PBEsol gives a Zn substitutional on In (ZnIn) in CuAu-ordered CuInS2 (with 25% zinc) a computed widest band gap in the vicinity of the Fermi level of 0.303 eV and a computed ε(lowest unoccupied) − ε(highest occupied) of 0.000 eV. As measured, undoped CuInS2 (I-42d) has a band gap of 1.5 eV (optical absorption and thermoreflectance).